DFT results

DD-RSH-CAM gives InGaS$_{2}$Se (Cm) ((001) in-plane biaxial strain of +0.75%) a computed lowest direct bandgap of 1.920 eV.

rev-vdW-DF2 predicts that GaBNAs (P-6m2) ((0001) in-plane biaxial strain of -1%) (remark: doubtful: the gap is so narrow that the bands may be crossed or inverted) has a computed lowest direct bandgap of 0.303 eV.

HSE06 hybrid DFT predicts that MgZnS$_{2}$ (Pmmn) has a computed lowest direct bandgap of 2.443 eV.

HSE06 hybrid DFT gives Be3Zn3S5Se (P3m1) (-2% biaxial strain in the (0001) plane) a computed lowest direct bandgap of 3.155 eV.

HSE06 hybrid DFT predicts that InGa5P4As2 (P1) has a computed lowest direct bandgap of 1.815 eV and a m$_{h}$* (harmonic average over directions) of 0.192 m0.

DFT (PBEsol) predicts that CdMg$_{2}$STe$_{2}$ (C222) has a computed lowest direct bandgap of 0.626 eV.

mTASK predicts that thortveitite-type lutetium disilicate ((100) in-plane biaxial strain of -1.5%) has a computed lowest direct bandgap of 7.958 eV. As measured, unstrained Lu2Si2O7 (C2/m) has an optical gap of 7.15 eV (10 K, exciton peak in synchrotron VUV luminescence excitation).

B3LYP gives gamma-H$_{4}$NBr (P4/nmm) (uniaxial strain ε = -0.75% along [100]) a computed lowest direct bandgap of 5.934 eV.

HSE06 hybrid DFT predicts that KHBr$_{2}$ (R-3m) (uniaxial strain ε = -1.2% along [1-100]) has a computed lowest direct bandgap of 5.607 eV, a strain-induced change in total energy of 0.084 meV/atom and a uniaxial stress σ (positive in tension) of -0.059 GPa.

vdW-DF3-opt2 gives barium trisulfide (BaS$_{3}$) (Aea2) a computed lowest direct bandgap of 0.965 eV. Experimentally, BaS3 (P-421m) has an optical gap of 2.6 eV (give or take 0.1, at room temperature, from a Tauc plot of transmittance, on a polycrystalline film).

DFT-LDA gives Ga$_{4}$TeSe$_{2}$S (Pm) a computed lowest direct bandgap of 0.675 eV.

MS1 predicts that In$_{4}$PAsSb$_{2}$ (Pmm2) (at a pressure of 6 GPa) has a computed lowest direct bandgap of 0.266 eV.

DD-r2SCANH gives MgZnTe2 (R3m) (-0.75% biaxial strain in the (0001) plane) a computed lowest direct bandgap of 2.671 eV.

HSE06 hybrid DFT predicts that MgZn$_{2}$Ga$_{2}$O$_{6}$ (R3m) has a computed lowest direct bandgap of 3.272 eV.

HSE06 hybrid DFT gives SrCaBiBr (R3m) a computed lowest direct bandgap of 1.148 eV and a m$_{h}$* (harmonic average over directions) of 0.374 m0.

HSE06 hybrid DFT gives disilicon dinitride oxide (Si$_{2}$N$_{2}$O) (Cmc2$_{1}$) (uniaxial strain ε = -0.5% along [001]) a computed lowest direct bandgap of 6.602 eV.

HSE06 hybrid DFT predicts that Rb$_{2}$AuBi (Cmcm) has a computed lowest direct bandgap of 1.295 eV.

r2SCAN meta-GGA gives Ga$_{2}$AlP$_{2}$Sb (I-4m2) a computed lowest direct bandgap of 0.842 eV.

optB88-vdW predicts that BiAsSe$_{3}$ (R3m) (at a pressure of 3 GPa) has a computed lowest direct bandgap of 0.207 eV.

vdW-DF3-opt1 predicts that BaSr2Sb2 (P-3m1) has a computed lowest direct bandgap of 0.913 eV.

MN12-SX predicts that K$_{3}$TaS$_{2}$Se$_{2}$ (Fmm2) (fixed Rb$_{3}$TaS$_{2}$Se$_{2}$ cell) has a computed lowest direct bandgap of 2.944 eV.

DFT (PBEsol) gives GaScIn2N4 (Cmmm) a computed lowest direct bandgap of 0.852 eV.

r2SCAN meta-GGA predicts that LaCoPoO$_{6}$ (P312) ((0001) in-plane biaxial strain of +3%) has a computed lowest direct bandgap of 1.348 eV.

DD-RSH-CAM predicts that Sr$_{2}$TeBr$_{2}$ (R-3m) (uniaxial strain ε = +1.5% along [0001]) has a computed lowest direct bandgap of 5.113 eV.